Calculated properties

We ran r2SCAN meta-GGA on TlBr2I (space group P63/mmc) (remark: without LO-TO splitting) and found that its highest optical phonon frequency at Γ is 201 1/cm.
When BaCdH2O2F2 (space group Pm) is calculated with r2SCAN meta-GGA (remark: doubtful), the hole effective mass mh* harmonically averaged over directions is 4.349 mₑ.
We ran evGW0@r2SCAN on strontium iron sulfide (SrFe2S4) (space group I4/m) (at the lattice parameters of BaFe2S4) and found that its calculated energy band gap is 3.4 eV.
When scandium indium nitride (ScIn2N3) (space group P3m1) is calculated with PET-MAD-S 1.6 (machine-learned potential), the volume is 15 Å^3/atom.
When L12 Pt3Ni (space group Pm-3m) (+6.75% shear, axes [110] and [001]) is calculated with MEAM (force field), the lowest optical-branch frequency at the BZ center (negative for an imaginary mode) is 117.8 1/cm.
We ran HSE06 hybrid DFT on MoNb4CN4 (space group P3m1) (remark: doubtful: it includes the strain energy of another functional's geometry) and found that its enthalpy of formation is -0.9 eV atom⁻¹.
When CaTiTeO6 (space group P312) is calculated with r2SCAN meta-GGA (remark: without LO-TO splitting), the highest optical phonon frequency at Γ is 695 1/cm.
We ran r2SCAN+rVV10 on germanium monotelluride (space group Pmn21) (remark: without LO-TO splitting) and found that its highest optical phonon frequency at Γ is 145 1/cm. As measured, GeTe (rhombohedral ferroelectric, R3m) has a highest zone-centre phonon of 127 cm⁻¹ (Raman scattering).
We ran r2SCAN meta-GGA on zircon-type YAsO4 (space group I41/amd) and found that its bulk modulus B is 141 GPa. Experimentally, it has a bulk modulus of 142 GPa (zircon, powder, 300 K, high-pressure XRD).
We ran DFT-LDA on AlP (space group P42/mnm) (-3% biaxial strain in the (100) plane) (remark: without LO-TO splitting) and found that its highest optical phonon frequency at Γ is 480 1/cm.
When Rb2ScInBr6 (space group R-3) is calculated with DFT (PBEsol), the static k value is 13.
When MgGeZn3O5 (space group Imm2) is calculated with HISS, the calculated energy band gap is 1.4 eV.
We ran PET-OMat-S (machine-learned potential) on sodium mercury telluride (Na2HgTe2) (space group P21/m) (at the lattice parameters of In2HgTe2) (remark: without LO-TO splitting) and found that its highest optical phonon frequency at Γ is 171 1/cm.
When In2BiSbS4 (space group P2/m) is calculated with DFT (PBEsol) (remark: without LO-TO splitting), the highest optical phonon frequency at Γ is 219 1/cm.
We ran DFT (PBEsol) on Mg2ZnCdSe4 (space group Cm) (+3% biaxial strain in the (010) plane, other dimensions held) (remark: without LO-TO splitting) and found that its highest optical phonon frequency at Γ is 270 1/cm.
We ran SevenNet-l3i5 (machine-learned potential) on MgTiIrGa (space group F-43m) (-1% uniaxial strain along [111]) and found that its volume is 15 Å^3/atom.
We ran GW (G₀W₀@HSE06) on SrBi2O4 (space group R-3m) (+3% uniaxial strain along [11-20]) and found that its calculated energy band gap is 3.4 eV.
When nickel(II) tungstate (space group P2/c) (biaxial ε∥ = -2%, (001) plane) is calculated with SevenNet-0 (machine-learned potential) (remark: not the ground state; without LO-TO splitting), the highest optical phonon frequency at Γ is 838 1/cm. In the lab, unstrained NiWO4 (P2/c) shows a highest zone-centre phonon of 887 cm⁻¹ (powder, Raman scattering).
When tungsten(VI) oxide (space group P4/nmm) (ε_biax = -3.6% in the (100) plane, all other strains zero) is calculated with DFT (PBEsol), the max. Γ phonon freq. (computed cell) is 1130 1/cm, the strain-induced change in total energy is 48.93 meV/atom and the avg. in-plane stress (+ = tension) is -17.57 GPa.
When LaY2Au2Zn (space group I4mm) is calculated with TASK, the electronic density of states near the Fermi level (within about 0.4 eV) is 0.566 states/eV per atom.
When Cd2HgSe2Te (space group Cm) is calculated with r2SCAN meta-GGA, the volume is 31 Å^3/atom.
When ScAlN2 (space group Pmmm) is calculated with LAK (remark: doubtful: it includes the strain energy of another functional's geometry), the enthalpy of formation is -1.6 eV atom⁻¹.
When Hg2Zn4S5Se (space group R3m) (biaxial ε∥ = +2%, (0001) plane) is calculated with PET-OMat-S (machine-learned potential), the volume is 24 Å^3/atom.
We ran DFT (PBEsol) on magnesium sesquicarbide (space group C2/m) and found that its volume is 11 Å^3/atom.